Simulation summary

cubic MnRuLa2O6 (Fm-3m) by DFT-LDA → D(E) averaged from about 0.2 eV below to about 0.2 eV above E_F 0.292 states/eV per atom, electron spin polarization in an energy window around E_F -17.82 %, G_Hill 47.80 GPa, aggregate Young's modulus Y (VRH) 133.5 GPa, elastic stiffness coefficient c11 387.5 GPa, elastic stiffness coefficient c12 128.4 GPa
tetragonal lanthanum copper oxyselenide (LaCuOSe) (P4/nmm), -2% uniaxial strain along [100] by MACE-MPA-0+D3(BJ) (machine-learned potential) → elastic strain energy 2.700 meV/atom, uniaxial tensile stress (negative in compression) -2.493 GPa
WS2 (P21/c) by PET-OMAD-S (machine-learned potential) → volume per atom 16.7 Å³ per atom; vs observed: WS2 (R3m): volume = 17.74 Å³/atom (diffraction)
CrTaC2 (R-3m), spins alternating (10-11) planes by GGA-PBE → D(E) averaged from about 0.4 eV below to about 0.4 eV above E_F 0.287 states/eV per atom, maximum site-projected spin moment 2.251 μB, energy referenced to the state obtained from a ferromagnetic (FM) initial guess -20.22 meV per Cr atom
orthorhombic bromine trifluoride (BrF3) (Cmc21), +3% uniaxial strain along [001] by r2SCAN+D3(BJ) (remark: doubtful) → unit cell dimension a 5.144 Å, unit cell dimension b 7.287 Å, unit-cell edge length c 6.444 Å, minimum first-shell distance around Br 1.766 Å, ⟨ε_⊥⟩ -1.351 %; vs observed: BrF3 (Cmc21): a = 5.315, b = 7.305, c = 6.624 Å (diffraction, on the paper's own axes)
hexagonal ordered Sn1.5Ge1.5N4 (P-6), -3% biaxial strain in the (0001) plane by SevenNet-l3i5 (machine-learned potential) → volume per atom 14.2 Å³ per atom
trigonal cuprous aluminate (CuAlO2) (P3m1) by DFT-LDA → formation enthalpy -1.92 eV per atom
cubic zinc(II) oxide (ZnO) (F-43m) by PET-MAD-S 1.6 (machine-learned potential) → G_Hill 39.56 GPa, aggregate Young's modulus Y (VRH) 108.9 GPa, ΔE relative to the WZ phase 8.25 meV/atom; vs observed: ZnO (P63mc): Young's modulus = 125 GPa (ceramic, approximate, extrapolated to zero porosity, ultrasonic velocity); ZnO (wurtzite, P63mc): shear modulus = 46.3 GPa (single crystal, 298 K, Hill average from single-crystal constants, ultrasonic pulse)
Bi2S3, sheet, -1% biaxial strain in its plane by GLLB-SC → harmonic mean of the directional hole effective masses 1.058 m0
ScInN2 (R-3m) by r2SCANh → calculated band gap 2.99 eV
monoclinic ordered Hf0.5Ti0.5Ge0.5Si1.5 (C2), +1% uniaxial strain along [100], other dimensions held by GGA-PBEsol → D(E) averaged from about 0.2 eV below to about 0.2 eV above E_F 0.345 states/eV per atom, elastic strain energy 1.391 meV/atom, uniaxial tensile stress (negative in compression) 2.829 GPa
monoclinic Al2PtRh (C2/m) by GGA-PBE (remark: doubtful: it includes the strain energy of another functional's geometry) → formation enthalpy -0.76 eV per atom